DFT results

Formula, Space group, System, experiment, Method, Remark, Result
Mo2W3Nb2 (100), C2/m, 14.8 Å thick layer, -, DFT (PBE), doubtful: it includes the strain energy of another functional's geometry, surface energy per unit area 3.09 J m⁻²
ZnCdMg2O4 (010), Cm, 5.1 Å thick layer, -, DFT (PBE), -, surface energy per unit area 1.00 J m⁻²
Ga4In2PSbAs4, Pm, -, -, DFT-LDA, -, E_form -0.24 eV/atom
ThCr2Si2-type Ru2BaAs2 (101), -, 11.9 Å thick layer, -, DFT (PBE), -, average nearest-neighbor distance 2.618 Å; slab thickness between the outermost nuclei 10.73 Å; shortest interatomic distance d_min 2.386 Å
Al6NbHf (010), C2/m, 9.7 Å thick layer, -, DFT (PBE), -, average DOS within approximately ±0.2 eV of the Fermi level 0.520 states/eV per atom
Ge3As4, P-43m, -, -, r2SCAN meta-GGA, -, E_form -0.01 eV/atom
VFe2N3, P3m1, "point defect C_i^×, supercell of 24 atoms", -, DFT (PBEsol), doubtful, average DOS within approximately ±0.4 eV of the Fermi level 0.594 states/eV per atom
InN, F-43m, "(110) surface, 14.3 Å film", -, DFT (PBE), -, ionization potential 5.17 eV
TiHfSrBaO6, I-4, -, -, DFT (PBE), -, theoretical VBM–CBM gap 2.60 eV
LiBiCl4, C2/m, "sheet, 1 layer", -, DFT-LDA, -, E_form -1.46 eV/atom
wurtzite boron phosphide, P6_3mc, -, -, DFT (PBE), -, unit cell dimension a 3.198 Å; c-axis lattice parameter 5.303 Å
WSSe, -, ultrathin sheet, -, r2SCAN meta-GGA, doubtful, E_vac − E_CBM 3.46 eV
HfCdCl6, R-3m, -, -, rev-vdW-DF2, -, volume per atom 34.7 Å³/atom
Al2TeSe, R3m, "sheet, 1 layer", -, PBE+D3(BJ), -, average nearest-neighbor distance 2.549 Å; vertical height h between the lowest and highest atoms 5.015 Å; unit cell dimension a 3.902 Å
CuAgF4 (001), P2_1/c, 8.6 Å thick layer, -, PET-MAD-S 1.6 (machine-learned potential), -, surface energy per unit area 0.22 J m⁻²
NiPdGe, Pmn2_1, -, -, PET-OMat-S (machine-learned potential), -, Voigt–Reuss–Hill shear modulus 23.31 GPa; VRH Young's modulus 65.83 GPa
HfMoN2, P-6m2, "(11-20) surface, 5.4 Å film", -, PET-MAD-S 1.6 (machine-learned potential), -, surface energy per unit area 1.21 J m⁻²
ZrTiO4, I-4m2, under +1.6% of biaxial strain in the (001) plane, -, DFT (PBE), -, unit cell dimension a 3.982 Å; c-axis lattice parameter 10.06 Å
bcc strontium (001), -, 11.7 Å thick layer, "bulk Sr (Fm-3m): band gap 0 eV (a metal, no gap)", r2SCAN meta-GGA, -, theoretical VBM–CBM gap 0.00 eV
TaWMo2Se8, P3m1, "Sb substituting for Se (site 5 of 8), 1 in 24", -, PBE+D3(BJ), -, "unit cell dimension a 3.293 Å; c-axis lattice parameter 25.81 Å; ⟨d_NN⟩ (dopant site, 3-fold coordination) 2.916 Å; relative change in volume per atom 0.223 %"
hcp nickel (0001), P6_3/mmc, 18.1 Å thick layer, Ni (Fm-3m): mean surface energy 1.86 J/m² (in ultra high vacuum or helium), MEAM (force field), -, surface energy per unit area 1.55 J m⁻²
Hf5N5O2, C2/m, "point defect Ti_Hf (next to 4 N and 2 O), 1/15 substitution", -, r2SCAN meta-GGA, doubtful: it includes the strain energy of another functional's geometry, energy of substitution 0.38 eV
indium phosphide, -, "(110)-cut slab, ~10 Å thick, outermost P replaced by Sb", -, HSE06@PBE, -, theoretical VBM–CBM gap 0.81 eV
HfZr2CN2, P3m1, "neutral H interstitial, 24-atom cell, from the pure elements", -, DFT (PBE), -, E_form 1.40 eV
Hg4CdSeTe4, R3m, "(11-20) surface, 9.1 Å film", -, DFT (PBEsol), -, average nearest-neighbor distance 2.715 Å; slab thickness between the outermost nuclei 7.499 Å; shortest interatomic distance d_min 2.592 Å
HgZnCd2Mg2Te6, C2, -, -, r2SCAN meta-GGA, -, polycrystalline longitudinal elastic wave velocity v_l 3.360 km/s; v_t (polycrystal) 1.678 km/s; elastic-constant Debye temperature T_D 173.7 K
cobalt aluminide, R-3m, -, -, DFT (PBEsol), -, average DOS within approximately ±0.2 eV of the Fermi level 0.919 states/eV per atom; Fermi velocity averaged over the Fermi surface 3.384 10⁵ m/s; spin polarization P close to the Fermi level -29.36 %; largest atomic spin magnetic moment 0.662 Bohr magnetons
NiCoSi4, R-3m, -, -, DFT (PBEsol), -, unit cell dimension a 3.770 Å; c-axis lattice parameter 18.48 Å; density ρ 5.037 g/cm³; average nearest-neighbor distance 2.289 Å; shortest interatomic distance d_min 2.274 Å
Zn2MgO3, P3m1, -, "Zn2MgO3 (alloy, P63mc): band gap 3.99 eV (film, optical transmission)", PBE0@PBE, -, theoretical largest energy gap near the Fermi level 3.833 eV; theoretical E_LUMO − E_HOMO 3.833 eV
yttrium tantalate, I-4m2, -, YTaO4 (P2/c): volume 12.21 Å³/atom (diffraction), DFT (PBE), -, volume per atom 14.9 Å³/atom
NbTaSe3, P2_1/m, -, -, DFT (PBE), -, shortest interatomic distance d_min 2.533 Å
W3Ta2N5, P-6m2, "point defect Nb_W (site 2 of 2), 1/12 substitution", -, DFT (PBE), -, "unit cell dimension a 2.914 Å; c-axis lattice parameter 14.45 Å; ⟨d_NN⟩ (dopant site, 6-fold coordination) 2.248 Å; relative change in volume per atom 0.209 %"